DFT results

Crystal & Space group & Case & Functional & Remark & Result & expt. \\
\hline
CrAlSe$_{3}$ & #36 & - & PBEsol0 & - & calculated band gap 1.82 eV & - \\
CsScCdBr$_{6}$ & #149 & - & LDA & doubtful & electron effective mass 1.01 m_e & - \\
B3 magnesium selenide & - & - & PBEsol & - & bulk modulus 48 GPa & MgSe (Fm-3m): bulk modulus 62.8 GPa (powder, energy-dispersive X-ray diffraction under pressure) \\
TiV$_{2}$Sb & #40 & - & PBEsol & without LO-TO splitting & highest zone-center phonon 272 cm-1 & - \\
Ca$_{2}$In$_{2}$S$_{5}$ & #164 & +1.6% biaxial strain in the (0001) plane & PET-MAD-S 1.6+D3(BJ) (machine-learned potential) & - & lowest optical phonon at the zone centre (negative if imaginary) 32.85 cm⁻¹ & - \\
ZrNbSb & #139 & - & PET-MAD-S 1.6 (machine-learned potential) & without LO-TO splitting & highest zone-center phonon 219 cm-1 & - \\
RbKSeS & #156 & - & WC & - & electron effective mass 0.36 m_e & - \\
Ta$_{4}$VC$_{2}$N$_{3}$ & #156 & - & r2SCAN & - & density 13.14 g/cm³; mean distance to the nearest neighbour 2.195 Å; lattice constant a 2.949 Å; lattice constant c 14.11 Å; mean distance from the V site to its 6 nearest neighbours 2.151 Å & - \\
Li$_{2}$MgZnSb$_{2}$ & #115 & - & r2SCAN & - & formation energy -0.56 eV/atom & - \\
CaPb$_{2}$BrCl$_{5}$ & #8 & - & rVV10 & - & volume 29.9 Å³/atom & - \\
Ti$_{4}$GaSn & #187 & -3% biaxial strain in the (11-20) plane & PBEsol & - & calculated band gap 0.00 eV & - \\
RbKTl2BrCl3 & Pm & - & PBEsol & without LO-TO splitting & highest zone-center phonon 146 cm-1 & - \\